Computed values

Q: What does r²SCAN give for SnS (tin sulfide) [P-6m2, No. 187]?
A: The lowest optical phonon at the zone centre (negative if imaginary) is -158.4 cm⁻¹.

Q: What does GGA-PBE give for CaMgCuS3 (calcium magnesium copper sulfide) [P-6, No. 174] (+2% uniaxial strain along [0001])?
A: The mean transverse strain is -0.297 %.

Task: estimate the GGA-PBEsol result for alpha-LiBi (+1.6% uniaxial strain along [100]).
Answer: density of states within about 0.2 eV of the Fermi level 0.321 states/eV per atom and mean Fermi velocity 13.34 10⁵ m/s

Q: What does GGA-PBE give for ordered Sn0.5Si0.5O2 [F-43m, No. 216]?
A: The volume is 22.9 Å³/atom.

Q: What does PET-OMAD-S (machine-learned potential) give for ordered Ge0.25Si0.75O2 [Cmmm, No. 65]?
A: The volume is 8.2 Å³/atom.

Q: What does r²SCAN give for Sc2MnFeO6 [Fm-3m]?
A: The density of states within about 0.2 eV of the Fermi level is 0.309 states/eV per atom, the spin polarisation near the Fermi level is -80.09 % and the largest spin moment on one atom is 3.628 μB.

Q: What does GGA-PBEsol give for proustite Ag3AsS3 (-1.5% uniaxial strain along [0001])?
A: The volume is 20.4 Å³/atom.
As measured, unstrained Ag3AsS3 (R3c) has a volume of 20.85 Å³/atom (63 K, diffraction).

Q: What does revPBE give for chalcopyrite ZnSnAs2 [I-42d, No. 122] (remark: without LO-TO splitting)?
A: The highest zone-center phonon is 216 cm-1.

Q: What does GGA-PBE give for YNi4Zn8 intermetallic [I4/mmm, No. 139]?
A: The lattice constant a is 8.559 Å and the lattice constant c is 5.048 Å.

Task: estimate the MACE-MPA-0 (machine-learned potential) result for Co2Ni2CuPd [P3m1].
Answer: volume 12.0 Å³/atom

Task: estimate the PET-OMAD-S (machine-learned potential) result for ordered Si0.125Ge0.875 [Cm, No. 8] (+1% biaxial strain in the (010) plane).
Answer: energy relative to the unstrained cell 2.018 meV/atom and mean in-plane stress, positive in tension 1.424 GPa

Task: estimate the GGA-PBEsol result for B2 NiAl [Pm-3m, No. 221] (at 8 GPa).
Answer: density of states within about 0.2 eV of the Fermi level 0.391 states/eV per atom, mean Fermi velocity 7.640 10⁵ m/s, Drude plasma energy (mean over directions) 7.433 eV and resistivity times mean free path, ρλ (mean over directions) 7.073 10⁻¹⁶ Ω m²

Q: What does MACE-MPA-0 (machine-learned potential) give for IrRu3O8 (iridium ruthenium oxide) [Cmmm, No. 65] (remark: without LO-TO splitting)?
A: The highest zone-center phonon is 605 cm-1.

Q: What does PW91 give for TiSiC2 [P63mc] (-3% uniaxial strain along [1-100])?
A: The hole mass (harmonic mean over directions) is 0.500 m_e.

Task: estimate the GGA-PBE result for Hf2ZrC3 (hafnium zirconium carbide) [Cmcm, No. 63].
Answer: density 10.54 g/cm³, mean distance to the nearest neighbour 2.324 Å, lattice constant a 4.668 Å, lattice constant b 14.00 Å and lattice constant c 4.668 Å

Task: estimate the MS2 result for Ni3AgCu2Sn2 intermetallic [Pmm2, No. 25].
Answer: density of states within about 0.2 eV of the Fermi level 0.567 states/eV per atom

Task: estimate the GGA-PBEsol result for InAlAsSb [Pmm2].
Answer: longest distance from In to its first shell of neighbours 2.774 Å

Q: What does LDA give for YScGaN3 (yttrium scandium gallium nitride) [Imm2, No. 44]?
A: The hole mass (harmonic mean over directions) is 0.580 m_e.

Q: What does MACE-MPA-0+D3(BJ) (machine-learned potential) give for PbBr2 (lead bromide) [P4_2/mnm, No. 136]?
A: The volume is 38.2 Å³/atom.
Experimentally, PbBr2 (Pnma) has a volume of 30.34 Å³/atom (diffraction).

Q: What does GGA-PBE give for In2Ga2AlSb5 [Imm2] (-3% biaxial strain in the (001) plane)?
A: The lattice constant a is 4.387 Å, the lattice constant b is 21.89 Å, the lattice constant c is 6.554 Å, the density is 5.303 g/cm³, the mean distance to the nearest neighbour is 2.701 Å and the shortest distance from Al to its first shell of neighbours is 2.671 Å.

Task: estimate the LDA result for Cu3 S2 Se1 [P-6m2, No. 187] (-4.5% biaxial strain in the (0001) plane).
Answer: calculated band gap 0.00 eV

Q: What does GGA-PBE give for VNbO4 (vanadium niobium oxide) [Cmmm, No. 65]?
A: The density is 5.158 g/cm³, the mean distance to the nearest neighbour is 2.000 Å, the lattice constant a is 6.624 Å, the lattice constant b is 6.730 Å, the lattice constant c is 3.002 Å and the mean distance from the V site to its 6 nearest neighbours is 2.001 Å.

Q: What does MACE-MPA-0+D3(BJ) (machine-learned potential) give for ordered Mg0.5Zn0.5O [P3m1, No. 156] (P3m1 order with 25% unlike pairs)?
A: The volume is 12.0 Å³/atom.

Task: estimate the optB88-vdW result for C1 Se1 Sn2 Te5 [P3m1, No. 156] (remark: doubtful: it includes the strain energy of another functional's geometry).
Answer: formation energy 0.38 eV/atom